Simulation summary

Q: What does r2SCAN give for Ca2 I1 N1 [P6₃/mmc] ((101̄0) biaxial strain, ε = +3%)?
A: The min. optical phonon freq. at Γ (imag. as negative) is 45.02 cm-1, the average high-frequency dielectric constant is 5.071 and the long-wavelength refractive index n∞ averaged over polarisation directions is 2.252.

Task: estimate the r2SCAN result for Sc2AuIn [P4/mmm] (at 1 GPa) (remark: doubtful).
Answer: average vF 3.830 10⁵ m/s

Task: estimate the LDA result for Ba2CaTe3 [P-3m1].
Answer: cell volume per atom 36.9 A^3/atom

Q: What does PET-OMat-S (machine-learned potential) give for Al3TiRh4 [P4/mmm]?
A: The K0 is 189 GPa.

Task: estimate the LDA result for Ta5Pd2 [I4/mmm] (+0.8% biaxial strain in the (001) plane).
Answer: D(E) averaged from about 0.2 eV below to about 0.2 eV above EF 0.846 states/eV per atom

Task: estimate the LDA result for alpha-FeSi₂.
Answer: D(E) averaged from about 0.2 eV below to about 0.2 eV above EF 0.394 states/eV per atom and average vF 2.323 10⁵ m/s

Task: estimate the r2SCAN+rVV10 result for Pt1 S10 Sn2 Zr2 [P3̄m1].
Answer: cell length a 3.638 angstrom, lattice constant c 28.82 angstrom, ρ 4.702 g/cm^3 and mean nearest-neighbour (NN) spacing 2.531 angstrom

Task: estimate the LDA result for sanmartinite (ZnWO₄) (uniaxial strain ε = -1% along [010]).
Answer: E_strained − E_unstrained 0.577 meV per atom and tension-positive uniaxial stress -1.645 GPa

Task: estimate the HSE06+D3 result for Al2 Br6 Pb1 [R3] (same cell size and shape as Ga₂PbBr₆).
Answer: mean nearest-neighbour (NN) spacing 2.446 angstrom and mean bond length between the Al site and its 4 nearest neighbours 2.395 angstrom

Task: estimate the PET-OMat-S (machine-learned potential) result for Fe1 V4 W1 [Cmmm].
Answer: VRH shear modulus G 77.98 GPa, modulus of elasticity (Hill average) 207.8 GPa, Hill-averaged Poisson ratio 0.332, longitudinal sound speed in the polycrystalline material 5.798 km/s, shear sound speed (polycrystalline) 2.905 km/s and Debye temperature (elastic) 409.6 K

Task: estimate the PBE0-1/3 result for Al6As5Sb [P3m1] (+3% biaxial strain in the (0001) plane).
Answer: computed min. direct gap 2.555 eV

Task: estimate the LDA result for AlB2-type MgB₂ [P6/mmm] ([11̄00]–[112̄0] shear strain: +1.5%).
Answer: computed band gap Eg 0.00 eV
Experimentally, unstrained MgB2 (P6/mmm) has a band gap of 0 eV (a metal, no gap).

Q: What does PBEsol give for Ag1 Al1 In1 La1 [F4̄3m]?
A: The longitudinal sound speed in the polycrystalline material is 3.254 km/s, the shear sound speed (polycrystalline) is 0.828 km/s and the Debye temperature (elastic) is 99.27 K.

Task: estimate the PET-OMat-S (machine-learned potential) result for MgHfZrAg [P4mm].
Answer: E_f -0.12 eV atom⁻¹

Q: What does LDA give for Al1 In3 P4 [Cm] (remark: doubtful: it includes the strain energy of another functional's geometry)?
A: The excess enthalpy over a mechanical mixture of P63mc InP and P63mc AlP is 12.64 meV per atom.

Q: What does HISS give for S1 Sc2 Se1 [R3m]?
A: The D(E) averaged from about 0.4 eV below to about 0.4 eV above EF is 0.196 states/eV per atom.

Task: estimate the r2SCAN result for As2 Cd2 K1 Rb1 [P4mm].
Answer: cell length a 4.604 angstrom, lattice constant c 8.126 angstrom, ρ 4.813 g/cm^3 and mean nearest-neighbour (NN) spacing 3.032 angstrom

Q: What does PET-OMAD-S (machine-learned potential) give for Mo1 Ru2 W1 [Pmmm]?
A: The cell volume per atom is 14.4 A^3/atom.

Q: What does MACE-MPA-0 (machine-learned potential) give for Ag1 Hf1 Ti1 [P4/nmm]?
A: The min. optical phonon freq. at Γ (imag. as negative) is 65.78 cm-1.

Q: What does r2SCAN give for Hg3 Mg1 S2 Te2 [R3m] ((0001) biaxial strain, ε = -2%) (remark: without LO-TO splitting)?
A: The maximum zone-center phonon frequency (no LO-TO splitting) is 285 cm-1.

Task: estimate the r2SCAN result for Ag1 Au3 [Pmm2] (under 3 GPa pressure).
Answer: computed band gap Eg 0.00 eV

Task: estimate the BEEF-vdW result for As1 Ru1 Te1 [P2₁/c] ([100]–[010] shear strain: +5.4%).
Answer: E_strained − E_unstrained 16.65 meV per atom and shear stress τ 4.777 GPa

Q: What does PBEsol give for RbHgBiBrCl5 [P1]?
A: The average high-frequency dielectric constant is 3.359 and the long-wavelength refractive index n∞ averaged over polarisation directions is 1.833.

Task: estimate the r2SCAN result for Hg1 S3 Te3 Zn5 [P3m1].
Answer: ρ 5.581 g/cm^3, mean nearest-neighbour (NN) spacing 2.456 angstrom, cell length a 4.102 angstrom, lattice constant c 20.55 angstrom and mean bond length between the Hg site and its 4 nearest neighbours 2.703 angstrom